Calculated properties

GGA-PBEsol run on Sc6RhTe2 (scandium rhodium telluride) (P31m, trigonal) finished: DOS within ~0.4 eV of EF = 1.045 states/eV per atom
PBEsol+U+SOC run on Ba2UMnO6 (barium uranium manganese oxide) (Fm-3m, cubic) (remark: doubtful: the moment doesn't fit the electron count, so bands are partly filled on this k-mesh) finished: calculated largest energy gap near the Fermi level = 0.984 eV, calculated gap between the highest occupied and lowest unoccupied levels = 0.000 eV
N12 run on Cu2CoSnSe4 (copper cobalt tin selenide) (I-42m, tetragonal) finished: maximum site-projected spin moment = 1.837 μB
optB86b-vdW run on LaAuSTe (R-3m, rhombohedral) (remark: doubtful: it includes the strain energy of another functional's geometry) finished: E_f = -1.27 eV per atom
AM05 run on Re3SnS4Te4 (R3m, rhombohedral), neutral antisite tin on the tellurium sublattice (next to 2 Re and 1 Sn), 24-atom cell, from the pure elements (remark: doubtful: it includes the strain energy of another functional's geometry) finished: energy of formation = 0.85 eV
r²SCAN run on Ti-Bi compound Ti3Bi (C2, monoclinic), neutral titanium vacancy defect (8-fold site), 32-atom cell, Ti-rich finished: energy of formation = 1.01 eV
r²SCAN+SOC run on La-Ag-Zn-Ga compound La2AgZn3Ga4 (P-4m2, tetragonal), neutral zinc vacancy defect (4-fold site), 30-atom cell, from the pure elements (remark: doubtful: it includes the strain energy of another functional's geometry) finished: energy of formation = 1.76 eV
r²SCAN+rVV10 run on CuZnP2O7 (C2, monoclinic), oxygen-site fluorine (site 1 of 4), 1 in 28 (remark: doubtful: the cell's symmetry or starting geometry may have kept it from a lower structure) finished: calculated gap between the highest occupied and lowest unoccupied levels = 0.000 eV
r²SCAN run on Co-Pt-Ni compound Co2PtNi8 (C2/m, monoclinic), (100) surface plane, 6.1 Å film finished: net magnetic moment μ = 0.97 Bohr magnetons per atom
HSE run on Ca-Ga-Al compound Ca5Ga2Al (Fmmm, orthorhombic), neutral helium interstitial, 32-atom cell, from the pure elements (remark: doubtful: it includes the strain energy of another functional's geometry) finished: energy of formation = 0.59 eV
GGA-PBEsol run on Ir-Pt compound IrPt3 (P4/nmm, tetragonal), (100) surface plane, 4.1 Å film finished: average distance from each atom to its closest neighbor = 2.599 angstrom, slab thickness d between the centres of the outermost atoms = 2.775 angstrom, closest atom–atom distance = 2.460 angstrom
r²SCAN+SOC run on ordered Hf0.2Zr0.8C (110) (I4/mmm, tetragonal), 7.0 Å film finished: DOS within ~0.2 eV of EF = 0.136 states/eV per atom
r²SCAN+SOC run on Ta-Cu-Al compound TaCu2Al (P4/mmm, tetragonal), (110) surface plane, 4.0 Å film (remark: doubtful) finished: DOS within ~0.2 eV of EF = 0.636 states/eV per atom
GGA-PBEsol run on Ba-Pd-Au compound Ba3Pd4Au4 (I-42m, tetragonal), neutral barium vacancy defect, 33-atom cell, from the pure elements finished: energy of formation = 3.50 eV
PET-OMAD-S (machine-learned potential) run on ZrRh8Sb2 (zirconium rhodium antimonide) (Immm, orthorhombic) finished: V/N = 15.8 A^3/atom
PET-OMat-S+D3(BJ) (machine-learned potential) run on W2S2SeTe (Cm, monoclinic), 2D form, 1 layer finished: E_f = -0.52 eV per atom
AM05 run on Ni-Ag-In compound Ni4AgIn (F-43m, cubic) (remark: not the ground state; doubtful) finished: DOS within ~0.4 eV of EF = 1.077 states/eV per atom
GGA-PBEsol run on Cu2ZnAlTe4 (copper zinc aluminum telluride) (I-42m, tetragonal), neutral copper vacancy defect, 32-atom cell finished: DOS within ~0.4 eV of EF = 0.512 states/eV per atom
PET-OMat-S (machine-learned potential) run on VIrCuGa (F-43m), (110) surface, 18.9 Å film finished: surface formation energy = 1.57 J m-2
r²SCAN+rVV10 run on Pd2Si (palladium silicide) (P4/nmm, tetragonal), (100) surface plane, 9.3 Å film (remark: doubtful: it includes the strain energy of another functional's geometry) finished: surface formation energy = 1.65 J m-2
r²SCAN+rVV10 run on Mn-Ni compound Mn5Ni (P-62m, hexagonal), nickel-site aluminum, 25% Al finished: DOS within ~0.4 eV of EF = 1.143 states/eV per atom
HSE run on Be4CdTe5 (I-4m2) finished: calculated direct gap Eg,dir = 2.462 eV, directionally averaged hole effective mass (harmonic mean) = 0.339 m_0
GGA-PBEsol run on Li-Sc-Pd-Sn compound LiScPdSn (F-43m, cubic), (110) surface plane, 11.4 Å film finished: calculated bandgap = 0.00 eV
HSE run on Ba3V2O8 (R-3m), Cr substituting for V, 1 in 4 (remark: doubtful: the run may have ended in a false, metastable or unconverged electronic or spin state) finished: calculated largest energy gap near the Fermi level = 2.153 eV, calculated gap between the highest occupied and lowest unoccupied levels = 0.931 eV; vs experiment: undoped Ba3V2O8 (R-3m): band gap = 3.8 eV (powder, diffuse reflectance)
GGA-PBEsol run on alpha-PbO2-type SnO2 (Pbcn, orthorhombic), tin-site gold, 12.5% Au finished: total spin moment per cell = 0.981 μB, maximum site-projected spin moment = 0.358 μB
r²SCAN run on RbHgF2Br (P21/m), (010) surface, 7.3 Å film finished: VBM depth below vacuum = 6.60 eV
HSE run on Pt2Cu (Cmcm), (100) surface, 7.5 Å film (remark: doubtful: it includes the strain energy of another functional's geometry) finished: surface formation energy = 1.85 J m-2
r²SCAN run on Mo-Ru compound MoRu2 (P63/mmc, hexagonal), (0001) surface plane, 13.0 Å film finished: DOS within ~0.2 eV of EF = 0.952 states/eV per atom
rev-vdW-DF2 run on Hf3ZrSe7Te (P3m1), Br substituting for Se (site 5 of 7), 1 in 21 finished: substitution energy = -0.25 eV
r²SCAN run on Ta-Mo compound TaMo (I4/mmm, tetragonal), tantalum-site zirconium (8-fold site), 1 in 16 finished: substitution energy = 0.68 eV
PBEsol+SOC run on HfO2 (P42/nmc), Cr substituting for Hf, 1 in 8 finished: total spin moment per cell = 2 μB, maximum site-projected spin moment = 1.844 μB, maximum on-site orbital magnetic moment (absolute value) = 0.038 μB
DFT-LDA run on InAu2Sb (indium gold antimonide) (Pmmn, orthorhombic), (100) surface plane, 8.7 Å film finished: electron work function = 4.57 eV